Computed values

I1 Mg2 P1 (space group P3m1, no. 156) was studied in PET-OMAD-S (machine-learned potential) (remark: without LO-TO splitting), where its highest phonon wavenumber at q = 0 (without LO–TO splitting) equals 401 cm⁻¹. Within SevenNet-0 (machine-learned potential), B1 In1 P2 (space group P-4m2, no. 115) ((001) in-plane biaxial strain of +1%) (remark: without LO-TO splitting) is found to have a highest phonon wavenumber at q = 0 (without LO–TO splitting) of 605 cm⁻¹. Br6 Cs1 Ge1 Na1 (space group F-43m, no. 216) was studied in PBEsol+D3 (remark: without LO-TO splitting), where its highest phonon wavenumber at q = 0 (without LO–TO splitting) equals 212 cm⁻¹. Hg1 Li3 (space group Fm-3m, no. 225) was studied in revPBE (remark: without LO-TO splitting), where its highest phonon wavenumber at q = 0 (without LO–TO splitting) equals 384 cm⁻¹. Ag1 I4 La1 (space group Pmc21, no. 26) was studied in PET-MAD-S 1.6 (machine-learned potential) (remark: without LO-TO splitting), where its highest phonon wavenumber at q = 0 (without LO–TO splitting) equals 137 cm⁻¹. half-Heusler MgCuBi ((110) in-plane biaxial strain of +0.75%) was studied in PET-OMAD-S (machine-learned potential) (remark: without LO-TO splitting), where its highest phonon wavenumber at q = 0 (without LO–TO splitting) equals 192 cm⁻¹. MgZn3Se2Te2 (space group Pm) was studied in MACE-MPA-0 (machine-learned potential) (remark: without LO-TO splitting), where its highest phonon wavenumber at q = 0 (without LO–TO splitting) equals 272 cm⁻¹. Within PBE+D3(BJ), I1 Mg2 Sb1 (space group R3m, no. 160) (remark: without LO-TO splitting) is found to have a highest phonon wavenumber at q = 0 (without LO–TO splitting) of 301 cm⁻¹. Within MACE-MPA-0 (machine-learned potential), Al1 Ga1 In2 Se6 (space group Cm, no. 8) (remark: without LO-TO splitting) is found to have a highest phonon wavenumber at q = 0 (without LO–TO splitting) of 250 cm⁻¹. Within SevenNet-0 (machine-learned potential), BaTi2HfO6 (space group R32) (remark: without LO-TO splitting) is found to have a highest phonon wavenumber at q = 0 (without LO–TO splitting) of 637 cm⁻¹. Mg1 O2 Zn1 (space group P-4m2, no. 115) ((001) in-plane biaxial strain of +1%) was studied in PET-MAD-S 1.6 (machine-learned potential) (remark: without LO-TO splitting), where its highest phonon wavenumber at q = 0 (without LO–TO splitting) equals 544 cm⁻¹. Measurements on PbS (Fm-3m) find a highest zone-centre phonon of 65.04 cm⁻¹ (300 K, zone-centre TO phonon). galena (lead sulfide) was studied in LDA (remark: without LO-TO splitting), where its highest phonon wavenumber at q = 0 (without LO–TO splitting) equals 41 cm⁻¹. Al2 Ga1 In1 Sb4 (space group Pmm2, no. 25) (at 3 gigapascals) was studied in PET-OMAD-S (machine-learned potential) (remark: without LO-TO splitting), where its highest phonon wavenumber at q = 0 (without LO–TO splitting) equals 331 cm⁻¹. Ge3 Hf3 N16 Si6 (space group P1, no. 1) was studied in PET-OMat-S+D3(BJ) (machine-learned potential) (remark: without LO-TO splitting), where its highest phonon wavenumber at q = 0 (without LO–TO splitting) equals 995 cm⁻¹. Ge1 La1 N1 O2 (space group Pmma, no. 51) was studied in MACE-MPA-0 (machine-learned potential) (remark: without LO-TO splitting), where its highest phonon wavenumber at q = 0 (without LO–TO splitting) equals 864 cm⁻¹. Measurements on unstrained ZrO2 (tetragonal, P42/nmc) find a highest zone-centre phonon of 648 cm⁻¹ (powder, Raman spectroscopy). Within GGA-PBEsol, tetragonal zirconia ((110) in-plane biaxial strain of -1%) (remark: without LO-TO splitting) is found to have a highest phonon wavenumber at q = 0 (without LO–TO splitting) of 658 cm⁻¹.